HSE06 predicts that mercuric fluorosilicate (space group No. 148) has a calculated band gap of 5.27 eV. HSE06 gives MgGeN2O8 (space group No. 12) a calculated band gap of 3.89 eV. vdW-DF3-opt1 predicts that magnesium sesquicarbide (space group No. 58) has a calculated band gap of 1.61 eV. HSE06 predicts that W3Ta8Mo intermetallic (space group No. 71) (under 16 GPa pressure) has a calculated band gap of 0.00 eV. HSE06+D3(BJ) predicts that PtO2 (space group P63mc) (-2% biaxial strain in the (0001) plane) has a calculated band gap of 3.22 eV. In experiments on PtO2 (P-3m1), the band gap is 1.3 eV (film, optical). HSE12s+SOC gives TaTiW8 intermetallic (space group No. 2) a calculated band gap of 0.00 eV. HSE06 predicts that the cesium cadmium thallium fluoride CsCdTlF4 (space group No. 107) has a calculated band gap of 5.44 eV. PBEsol+DMFT predicts that the niobium vanadium copper germanide NbVCu2Ge4 (space group No. 99) has a calculated band gap of 0.00 eV. HISS gives trigonal GST-147 ([1-100] axis strained uniaxially by +1.6%) a calculated band gap of 0.53 eV. In the lab, GeSb4Te7 (amorphous) shows an optical gap of 0.5 eV (film, optical transmission). HISS gives Hg3Sn2Se2Te3 (space group No. 160) a calculated band gap of 0.00 eV. DD-r²SCANH predicts that oxygen difluoride (space group No. 141) has a calculated band gap of 12.28 eV. PBEsol+D3 gives beta-cristobalite-type germanium oxide (space group No. 122) ([001] axis strained uniaxially by +1.2%) a calculated band gap of 3.94 eV. As measured, unstrained GeO2 (rutile, P42/mnm) has a band gap of 4.68 eV. HSE06 gives chromium tetraboride (space group No. 71) ([100] axis strained uniaxially by -0.8%) a calculated band gap of 0.00 eV. r²SCAN gives rubidium aluminum molybdate (space group No. 164) a calculated band gap of 4.37 eV. revM11 predicts that the barium lanthanum niobium oxide Ba2LaNbO6 (space group No. 87) (uniaxial strain ∥ [100]: +1.6%, transverse dimensions constant) has a calculated band gap of 10.20 eV. HSE06 gives MgHg4Se2Te3 (space group No. 160) a calculated band gap of 0.00 eV. HSE06 gives Sc3PS2 (space group No. 71) a calculated band gap of 0.00 eV. r²SCAN gives CaIrZn intermetallic (space group No. 74) a calculated band gap of 0.00 eV. HSE06 gives calcium metaniobate (space group No. 12) a calculated band gap of 5.36 eV. HSE06 predicts that η-manganese(II) nitride (space group No. 139) ([001] axis strained uniaxially by -2.4%) has a calculated band gap of 0.00 eV. r²SCAN gives Mg6SeTe5 (space group R3) (+2% biaxial strain in the (10-10) plane) a calculated band gap of 2.72 eV. DSH gives GaPO4 (space group I-4) (+1.5% uniaxial strain along [110]) a calculated band gap of 9.87 eV. As measured, unstrained GaPO4 (P3121) has a band gap of 7.1 eV. HSE06 gives Pd5Ge (space group C2/m) (on the lattice of Cu5Ge) a calculated band gap of 0.00 eV. HSE06+D3 gives TeI3 (space group Cm) a calculated band gap of 1.94 eV.